compound  space group  case  functional  calculated band gap [eV]  lab value
magnesia (MgO)  Fm$\bar{3}$m, no. 225  (001) slab, 4.3 Å film  HSE06@PBE  4.8  bulk MgO (NaCl type, Fm-3m): band gap 8.0 eV
Heusler FeCo$_{2}$Ge (110) surface  Fm$\bar{3}$m, no. 225  8.0 Å film  DFT-PBEsol  0.0  -
GaAlNAs  R3m  (11-20) surface, 3.5 Å film  DFT-PBE  2.2  -
B$_{3}$As$_{2}$Sb  Imm2, no. 44  -  HSE06@PBE  1.4  -
ZrOSe (001) surface  P2$_{1}$3, no. 198  11.6 Å film  HSE03  2.1  -
InAg$_{2}$AuO$_{2}$  P2$_{1}$/m, no. 11  -  DFT-r2SCAN  0.0  -
diamond-cubic germanium  -  -  DFT-r2SCAN  0.3  -
PdNiB (100) surface  Pmn2$_{1}$, no. 31  7.7 Å film  DFT (LDA)  0.0  -
GaInO$_{3}$  R3c, no. 161  -  HSE06@PBE  3.3  GaInO3 (β-Ga2O3 type, C2/m): band gap 3.3 eV (approximate)
alpha-aluminum oxide  R$\bar{3}$c, no. 167  -  HSEsol  7.6  band gap 8.8 eV (α, 300 K)
B3 aluminum arsenide (110) surface  -  18.1 Å film  r2SCAN+D3(BJ)  1.3  bulk AlAs (F-43m): band gap 2.16 eV
cobalt(II) titanate (CoTiO$_{3}$)  R$\bar{3}$, no. 148  -  DFT-r2SCAN  1.0  band gap 2.28 eV